Q: What does DFT (PBEsol) give for MgLa2Zn3Al4 in P-4m2 (remark: without LO-TO splitting)?
A: The highest zone-center phonon frequency is 335 cm⁻¹.

Task: estimate the r2SCAN meta-GGA result for ordered Cd0.75Hg0.25S0.5Te0.5 in P3m1 (ε_[0001] = -1%, uniaxial).
Answer: volume 30.1 Å³ per atom

Q: What does r2SCAN meta-GGA give for Zr2ZnN in R-3m?
A: The lowest optical phonon at the zone centre (negative if imaginary) is 124.2 cm⁻¹.

Q: What does optB88-vdW give for L12 Pt3In in Pm-3m (+1.5% uniaxial strain along [111])?
A: The density of states within about 0.2 eV of the Fermi level is 0.817 states/eV per atom, the mean Fermi velocity is 3.719 10⁵ m/s, the energy relative to the unstrained cell is 2.405 meV/atom and the uniaxial stress, positive in tension is 2.986 GPa.

Q: What does GW (G0W0@PBE) give for LT-TiPtGe (+1.6% equibiaxial strain in (001), other strain components zero)?
A: The theoretical smallest direct gap is 2.044 eV.

Q: What does HSE06 hybrid DFT give for Ag2GeS3 in Cc (under biaxial strain of +1% in the (010) plane)?
A: The theoretical band gap is 1.53 eV.
In the lab, Ag2GeS3 (Cmc21) shows an optical gap of 2.04 eV (extrapolated as for an indirect gap, at an unstated temperature, by diffuse reflectance, on a polycrystalline sample).

Task: estimate the HSE06 hybrid DFT result for Pb3Si5 in I-42m.
Answer: bulk modulus 60 GPa

Q: What does r2SCAN meta-GGA give for Sn6SiO8 in F-43m (under 5 GPa pressure)?
A: The lowest optical phonon at the zone centre (negative if imaginary) is -79.62 cm⁻¹.

Q: What does MACE-MPA-0+D3(BJ) (machine-learned potential) give for Mo3S3Se2Te in Cm (under biaxial strain of -0.75% in the (001) plane)?
A: The volume is 19.6 Å³ per atom.

Task: estimate the DFT (PBEsol) result for Cd5HgS5Se in P3m1 (remark: doubtful: the gap is so narrow that the bands may be inverted).
Answer: mean electron effective mass 0.06 electron masses

Q: What does PET-OMat-S (machine-learned potential) give for ordered Hf1.5Zr0.5Pd in P4mm?
A: The elastic constant C44 is 58.97 GPa, the Poisson's ratio (Hill average) is 0.356, the longitudinal speed of sound in a polycrystal is 3.893 km/s, the transverse speed of sound in a polycrystal is 1.839 km/s and the elastic Debye temperature is 228.1 K.

Task: estimate the HSE06 hybrid DFT result for RbTlCuAuI4 in C2 (ε_[100] = +0.5%, uniaxial) (remark: without LO-TO splitting).
Answer: highest zone-center phonon frequency 243 cm⁻¹